Calculated properties

* C6H9N3S2 (P21, No. 4): rVV10 (remark: doubtful: the cell isn't fully relaxed) mean atomic volume 12 Å³ per atom
* C6Cl4S6Fe2 (C2/m, No. 12), pressure: 2 GPa: r2SCAN+rVV10+SOC mean atomic volume 22 Å³ per atom
* Ca2Mg2SiGe (Pmc21): DFT (r2SCAN) mean atomic volume 23 Å³ per atom
* BaScSiF (P4/nmm): DFT (PBEsol) mean atomic volume 24 Å³ per atom
* ZnO (P3m1), +2.4% biaxial strain in the (0001) plane: DFT (r2SCAN) mean atomic volume 12 Å³ per atom; vs expt.: unstrained ZnO (P63mc): volume = 11.90 Å³/atom (293 K, diffraction)
* ordered Mg0.75Zn0.25S0.5Se0.5 (P3m1, No. 156): DFT (r2SCAN) mean atomic volume 24 Å³ per atom
* Na4SnP2 (R-3m, No. 166): MACE-MPA-0 (machine-learned potential) mean atomic volume 28 Å³ per atom
* Fe4Ni3Mn (Pmmm, No. 47): PET-OMat-S (machine-learned potential) mean atomic volume 11 Å³ per atom